Al₂S₃ (aluminum sulfide) (space group Cc)
functional: DFT-PBEsol
remark: doubtful
V/N: 21.2 Å³ per atom

antifluorite potassium telluride, under uniaxial strain of +1% in the [001] direction
functional: WC
elastic strain energy: 0.277 meV per atom
longitudinal stress in uniaxial tension (+) or compression (−): 0.197 GPa

AuGeLa (space group P6₃mc)
functional: DFT-PBE
V/N: 24.1 Å³ per atom
expt.: volume = 23.45 Å³/atom (diffraction)

Cs₂I₃Rb (space group P3̄m1)
functional: PET-OMAD-S (machine-learned potential)
ΔE_f: -1.64 eV atom⁻¹

face-centered cubic platinum, +3% biaxial strain parallel to (001), zero out-of-plane strain
functional: DFT-r2SCAN
ρ_ab (phonon-limited, 300 K): 16.53 micro-ohm cm
phonon-limited electrical resistivity ρ_c at 300 K: 16.98 micro-ohm cm
λ: 1.012
mean free path of electrons at 300 K: 3.450 nm
expt.: unstrained Pt (Fm-3m): resistivity = 10.6 μΩ cm (bulk), electron–phonon coupling constant = 0.6 (empirical, from tunnelling, Tc and specific heat); unstrained Pt (fcc, Fm-3m): resistivity = 9.81 μΩ cm (273 K)

AlZrC2 (space group R-3m)
functional: DFT-PBEsol
crystallographic density D_x: 5.224 g/cc
nearest-neighbor distance averaged over all atoms: 2.229 Å
unit-cell edge length a: 3.243 Å
lattice constant c: 14.89 Å
average Al-site bond length (6 nearest neighbors): 2.211 Å

cubic indium phosphide (space group F4̄3m), pressurized to 1 GPa
functional: DFT-PBE
calculated bandgap energy: 0.76 eV
expt.: InP (sphalerite, F-43m) at ambient pressure: band gap = 1.35 eV (at Γ)

ordered Ge₀.₇₅Sn₀.₂₅ (space group P4̄m2)
functional: AM05
V/N: 26.0 Å³ per atom